First-principles data

formula; symmetry; case; method; remark; highest zone-center phonon frequency [cm⁻¹]; experimental value
orthorhombic ZnSiN2; -; (010) in-plane biaxial strain of -1%; DFT-PBE; without LO-TO splitting; 924; -
InAlAsP; Pmm2; in the unit cell of InGaAsP; DFT (LDA); without LO-TO splitting; 407; -
Nb2SiN; P4/mmm; -; PET-OMAD-S (machine-learned potential); without LO-TO splitting; 509; -
SrMgSe2; R-3m; (0001) in-plane biaxial strain of -2.25%; DFT-PBEsol; without LO-TO splitting; 263; -
GaS; P6_3mc; -; r²SCAN+D3(BJ)-ATM; without LO-TO splitting; 366; GaS (hexagonal layered, P63/mmc): highest zone-centre phonon 360 cm⁻¹ (300 K, Raman spectroscopy)
wurtzite BN; -; (0001) in-plane biaxial strain of -0.75%; PET-OMAD-S (machine-learned potential); without LO-TO splitting; 1139; unstrained BN (hexagonal, AA' stacking, P63/mmc): highest zone-centre phonon 1366 cm⁻¹ (Raman spectroscopy)
AlB2-type HfB2; -; -; PET-OMat-S (machine-learned potential); without LO-TO splitting; 788; -
ordered PdGe0.5Si0.5; P4/mmm; -; SevenNet-l3i5 (machine-learned potential); "doubtful: it relaxed to a cell whose proportions differ from the given one's by over 8%; without LO-TO splitting"; 172; -
1T-HfS2; P-3m1; (0001) in-plane biaxial strain of +0.8%; PBE+D3(BJ); without LO-TO splitting; 329; unstrained HfS2 (P-3m1): highest zone-centre phonon 338 cm⁻¹ (Raman at room temperature)
LaLuAl2O6; R32; -; SevenNet-0 (machine-learned potential); without LO-TO splitting; 734; -
Hf3Zr; Pmm2; +2.4% biaxial strain in the (010) plane, other dimensions held; PET-OMat-S (machine-learned potential); without LO-TO splitting; 127; -
Mg3ZnS3Se; Pmm2; -3% biaxial strain parallel to (001), zero out-of-plane strain; DFT-PBEsol; without LO-TO splitting; 388; -
Zn2GaAl3O8; R-3m; -; SevenNet-0 (machine-learned potential); without LO-TO splitting; 710; -
ordered Cd0.5Zn0.5Te; P3m1; -; DFT-r2SCAN; without LO-TO splitting; 171; -
KLaHf2O6; P4/mmm; -; DFT-PBEsol; without LO-TO splitting; 785; -
AgCuGeS3; Cm; -; DFT-PBE; without LO-TO splitting; 367; -
RbPbI3; Pm-3m; under 2 GPa; DFT-PBE; without LO-TO splitting; 111; -
HfZrTaN3; P3m1; -; SevenNet-0 (machine-learned potential); without LO-TO splitting; 510; -
NbMoS2Se2; P-6m2; -; GFN1-xTB (tight binding); without LO-TO splitting; 341; -
antifluorite Li2Se; Fm-3m; -; DFT-PBEsol; without LO-TO splitting; 352; -
SrCeO3; P3m1; -; PBEsol+U; without LO-TO splitting; 517; -
NiCuAl2; P4/mmm; -; DFT-PBEsol; without LO-TO splitting; 356; -
ZrSnS4; -; two-dimensional (2D) nanosheet; DFT-PBE; without LO-TO splitting; 335; -
CaAl2Si2; P4mm; -; PET-OMat-S (machine-learned potential); without LO-TO splitting; 383; -
ordered Mg0.75Zn0.25Se; C2/m; -; DFT-PBEsol; without LO-TO splitting; 303; -
MoNbN2; P4/mmm; -; DFT-PBEsol; without LO-TO splitting; 449; -
HgZnSe2; R-3m; on the lattice of PbZnSe2; DFT-PBEsol; without LO-TO splitting; 118; -
In2ScAlN4; Cm; in the unit cell of In2GaAlN4; DFT-PBE; without LO-TO splitting; 666; -
FeCoPtNi; Pmmm; -; DFT-PBE; without LO-TO splitting; 236; -
Ba2ZrTiO6; Fm-3m; -; DFT-PBE; without LO-TO splitting; 748; -
Sr2N; R-3m; ε_[0001] = +0.8%, uniaxial; DFT-PBEsol; without LO-TO splitting; 359; -
cubic K3Sb; -; under 3 GPa; PET-OMAD-S (machine-learned potential); without LO-TO splitting; 140; -